First-principles data

tetragonal BaSrLa$_4$Cd$_2$O$_{10}$ (I422), using the BaSrLa$_4$Zn$_2$O$_{10}$ cell parameters / DFT-r2SCAN / mean distance to the nearest neighbour 2.249 Å / mean distance from the Cd site to its 4 nearest neighbours 2.083 Å
trigonal Al$_2$WO$_6$ (P$\bar{3}$1m), -2.4% biaxial strain parallel to (0001) / WC / theoretical smallest direct gap 3.021 eV
tetragonal SrSiN$_2$ (I$\bar{4}$2d) / PET-MAD-S 1.6 (machine-learned potential) / energy of formation -1.37 eV per atom
trigonal Ba$_3$CaRu$_2$O$_9$ (P$\bar{3}$m1) / DFT-HSE06 / density of states within about 0.4 eV of the Fermi level 0.438 states/eV per atom
LiMgPtSb (F-43m) / PET-MAD-S 1.6 (machine-learned potential) / lowest optical phonon at the zone centre (negative if imaginary) 85.71 cm⁻¹
rhombohedral SrZnO$_2$ (R$\bar{3}$m), -1.2% biaxial strain parallel to (0001) / LC-ωPBE / theoretical smallest direct gap 9.922 eV [expt.: SrZnO2 (Pnma): band gap = 3.95 eV (nanostructure, optical absorption edge)]
orthorhombic CuAg$_7$Ge (Imm2) / SevenNet-0 (machine-learned potential) / energy of formation 0.06 eV per atom
AgAlSeTe (Cc) / mBEEF / energy of formation -0.59 eV per atom
cubic Nb$_3$Ru (Fm$\bar{3}$m) / DFT-PBEsol / volume 16.3 Å³ per atom
trigonal ordered GaAs$_{0.5}$Sb$_{0.5}$ (P3m1), -1.2% strain applied along the [11$\bar{2}$0] axis / DFT-HSE06 / theoretical band gap 0.17 eV [expt.: unstrained GaAs0.5Sb0.5 (alloy, F-43m): band gap = 0.81 eV]
orthorhombic BaPdIn$_2$ (Cmcm) / DFT-PBEsol / density of states within about 0.2 eV of the Fermi level 0.668 states/eV per atom
LiFeF6 (R-3), on the lattice of LiOsF6 / PET-OMat-S (machine-learned potential) (remark: without LO-TO splitting) / top optical phonon 599 cm⁻¹
BaCu2Al (R-3m), +1.5% uniaxial strain along [0001] / DFT-HSE06 / lowest optical phonon at the zone centre (negative if imaginary) 50.77 cm⁻¹
Rh2CuSi2 (P4/mbm) / SevenNet-0 (machine-learned potential) / energy of formation -0.61 eV per atom
monoclinic Li$_5$CuO$_4$ (C2/m) / PBEsol+U / bulk modulus 82 GPa
tetragonal MgLa$_2$SiO$_6$ (I4/m) / DFT-HSE06 (remark: without LO-TO splitting) / top optical phonon 786 cm⁻¹